Calculated properties

1. MgZrRhZn (space group F-43m): r2SCAN-L near-Fermi-level density of states (DOS, window half-width ≈ 0.2 eV) 0.705 states/eV per atom, average electron speed at the Fermi level 4.122 10⁵ m/s
2. Ti5Cu (space group Cmmm, #65): MGGAC near-Fermi-level density of states (DOS, window half-width ≈ 0.2 eV) 1.255 states/eV per atom
3. Cu2Ga2Se3Te (space group C2, #5): PET-MAD-S 1.6+D3(BJ) (machine-learned potential) volume per atom 22.8 Å3/atom
4. Sc2AlN3 (space group P-3m1, #164), -1% biaxial strain in the (0001) plane: DFT-HSE06 calculated band gap 1.41 eV
5. cubic zinc telluride, +3% shear strain between [001] and [110]: mBJ calculated smallest direct gap 2.352 eV; vs experimental value: unstrained ZnTe (F-43m): band gap = 2.26 eV
6. LaGeTaO6 (space group P-31c): DFT (LDA) (remark: doubtful: it includes the strain energy of another functional's geometry) E_form -3.04 eV per atom
7. BiSO (space group I4/mmm, #139): DFT-PBEsol polycrystalline shear modulus in the Voigt-Reuss-Hill approximation 17.92 GPa, polycrystalline Young's modulus (Hill) 50.04 GPa, elastic tensor component C11 147.5 GPa, elastic tensor component C12 86.99 GPa, elastic tensor component C13 39.88 GPa
8. Cs2AuH5 (space group I4mm, #107): DFT-HSE06 calculated smallest direct gap 2.326 eV
9. MnOsSi4 (space group P4/mmm): DFT-r2SCAN near-Fermi-level density of states (DOS, window half-width ≈ 0.4 eV) 0.359 states/eV per atom, ω_max(Γ) of the simulation cell 567.7 cm^-1
10. BaFeRhP2 (space group I-4m2, #119), -0.5% uniaxial strain along [001]: DFT-PBEsol (remark: without LO-TO splitting) highest optical phonon frequency at Γ 405 cm^-1
11. Sc2N (space group P-3m1, #164): LAK volume per atom 16.6 Å3/atom
12. open-framework elemental silicon (Si24) (space group Cmcm, #63), -0.5% biaxial strain in the (010) plane: DFT-HSE06 volume per atom 21.5 Å3/atom; vs experimental value: unstrained Si (Fd-3m): volume = 20.02 Å³/atom (300 K, diffraction)